LaRhAs (I41md): theory against experiment

Lattice constant a. Measurements give 4.187 Å (diffraction). Calculations give 4.201 Å with DFT-r2SCAN.

Volume. Experiment gives 21.84 Å³/atom (diffraction). Calculations give 21.38 Å³/atom with DFT-PBEsol, 22.26 Å³/atom with SevenNet-l3i5 (machine-learned potential), 22.26 Å³/atom with DFT-PBE, 22.92 Å³/atom with rVV10, 24.47 Å³/atom with vdW-DF2, 22.33 Å³/atom with PET-OMat-S (machine-learned potential), 22.03 Å³/atom with r2SCAN+SOC, 21.77 Å³/atom with r2SCAN+rVV10, 21.76 Å³/atom with DFT-HSE06, 21.14 Å³/atom with SOGGA, 21.68 Å³/atom with HISS, 22.03 Å³/atom with DFT-r2SCAN and 21.57 Å³/atom with SCAN+rVV10.

Lattice constant c. Experiment gives 14.95 Å (diffraction). Calculations give 14.97 Å with DFT-r2SCAN.